First-principles data

* BaFe₂Nb₄O₁₄ (space group P1̄): hybrid DFT (HSE06) calculated lowest direct bandgap 4.02 eV
* C₈H₈N₂O₂ (space group P1̄): r2SCAN+rVV10 calculated lowest direct bandgap 3.08 eV
* ReOF₄ (space group C2/c): r2SCAN+rVV10 calculated lowest direct bandgap 1.57 eV, calculated fundamental gap including spin–orbit effects 1.46 eV
* PbSe (space group P6₃/mmc): r2SCAN+rVV10 calculated lowest direct bandgap 1.43 eV, calculated fundamental gap including spin–orbit effects 0.59 eV [experiment: PbSe (halite, Fm-3m): band gap 0.26 eV (298 K); PbSe (rocksalt, Fm-3m): smallest direct gap 0.29 eV (300 K)]
* RbLa₂Ti₂NbO₁₀ (space group P4mm): hybrid DFT (HSE06) calculated lowest direct bandgap 3.42 eV, calculated fundamental gap including spin–orbit effects 3.33 eV
* HgSbI (space group C2/m): hybrid DFT (HSE06) calculated lowest direct bandgap 1.74 eV, calculated fundamental gap including spin–orbit effects 1.25 eV, calculated minimum direct band gap with spin-orbit coupling 1.62 eV
* GaVO4 (space group C2/m): hybrid DFT (HSE06) calculated lowest direct bandgap 3.84 eV, calculated fundamental gap including spin–orbit effects 3.70 eV
* SrAlO(BO₃) (space group Pccn): hybrid DFT (HSE06) calculated lowest direct bandgap 6.49 eV, calculated fundamental gap including spin–orbit effects 6.49 eV
* AuNpCl₆ (space group P1̄): hybrid DFT (HSE06) calculated lowest direct bandgap 1.95 eV
* C₁₄H₁₁N₂NdO₁₁ (space group P1̄): hybrid DFT (HSE06) (remark: 4f levels left out) calculated lowest direct bandgap 3.83 eV
* trirutile ZnSb₂O₆: GW (G₀W₀@r2SCAN) calculated lowest direct bandgap 3.24 eV, quasiparticle residue at the top of the valence band 0.77, Z(CBM) 0.83, calculated fundamental gap including spin–orbit effects 3.24 eV, calculated minimum direct band gap with spin-orbit coupling 3.24 eV [experiment: band gap 3.35 eV (powder, UV-vis diffuse reflectance), band gap 3.31 eV (single crystal, 295 K, UV-vis absorption edge)]
* Sr(PF₆)F (space group P1̄): hybrid DFT (HSE06) calculated lowest direct bandgap 9.16 eV, calculated fundamental gap including spin–orbit effects 9.16 eV
* stannite Cu2CdSnSe4 (space group I-42m): hybrid DFT (HSE06) calculated lowest direct bandgap 0.61 eV, calculated fundamental gap including spin–orbit effects 0.54 eV, calculated minimum direct band gap with spin-orbit coupling 0.54 eV [experiment: band gap 0.94 eV (stannite, direct), band gap 0.9 eV (stannite, 298 K)]
* Ac₂MgZrO₆ (space group P2₁/c): hybrid DFT (HSE06) calculated lowest direct bandgap 6.15 eV, calculated fundamental gap including spin–orbit effects 6.08 eV, calculated minimum direct band gap with spin-orbit coupling 6.10 eV
* Rb₂KAg₃P₂ (space group R3̄m): hybrid DFT (HSE06) calculated lowest direct bandgap 2.02 eV, calculated fundamental gap including spin–orbit effects 1.99 eV
* Sc₇BBr₁₂ (space group R3̄): r2SCAN+rVV10 calculated lowest direct bandgap 0.25 eV
* RbCr2RhO8 (space group C2/m): hybrid DFT (HSE06) calculated lowest direct bandgap 2.35 eV, calculated fundamental gap including spin–orbit effects 2.13 eV
* TlGeS2 (space group Pnma): hybrid DFT (HSE06) calculated lowest direct bandgap 2.21 eV, calculated fundamental gap including spin–orbit effects 2.01 eV, calculated minimum direct band gap with spin-orbit coupling 2.12 eV
* Ba2CaMg3F12 (space group R-3m): hybrid DFT (HSE06) calculated lowest direct bandgap 8.95 eV, calculated fundamental gap including spin–orbit effects 8.88 eV
* ScP₃O₉ (space group Cc): hybrid DFT (HSE06) calculated lowest direct bandgap 7.41 eV, calculated fundamental gap including spin–orbit effects 7.33 eV
* C₃H₂AgN₃O₃ (space group P2₁/c): hybrid DFT (HSE06) calculated lowest direct bandgap 3.88 eV, calculated fundamental gap including spin–orbit effects 3.49 eV
* AgTcCl6 (space group C2/m): hybrid DFT (HSE06) calculated lowest direct bandgap 1.02 eV
* Sr₂NdCu₂GaO₇ (space group Ima2): hybrid DFT (HSE06) (remark: 4f levels left out) calculated lowest direct bandgap 3.26 eV
* Cs₈HfMo₆O₂₄ (space group C2/m): hybrid DFT (HSE06) calculated lowest direct bandgap 5.59 eV, calculated fundamental gap including spin–orbit effects 5.57 eV, calculated minimum direct band gap with spin-orbit coupling 5.58 eV